Cu (Fm-3m), (001) surface, 14.3 Å film by revPBE → work function 4.39 eV; vs observed: work function = 4.59 eV (fcc, single crystal, (001) face)
WTiTe₂Se₂, 2D form by PBE → density of states within about 0.4 eV of the Fermi level 0.636 states/eV per atom, energy of mixing from WTiTe4 and WTiSe4 as such sheets -5.639 meV/atom
Mg₂Sn₃O₈ (P6₃mc), neutral V_Mg center (4-fold site), 26-atom cell, μ_i = μ_i(pure element) by r²SCAN+D3(BJ) (remark: doubtful: it includes the strain energy of another functional's geometry) → formation energy 9.27 eV
TiPdSi₂(010) slab (Pmc2₁), 9.5 Å thick layer by WC (remark: doubtful: it includes the strain energy of another functional's geometry) → surface energy 1.63 J/m2
MgSiAs2 (P3m1) by PBEsol → theoretical band gap 0.00 eV; vs observed: MgSiAs2 (I-42d): optical gap = 1.83 eV (at an unstated temperature)
InSb-I, Pb_In center, 1 of 16 replaced by PBEsol (remark: doubtful) → substitution energy 0.74 eV
Pb₃CdS₄(11-20) slab (R-3m), 6.1 Å thick layer by PBEsol → ionization energy 4.75 eV
Pb₂TiSnO₆(010) slab (Amm2), 8.0 Å thick layer by PBE → theoretical band gap 2.21 eV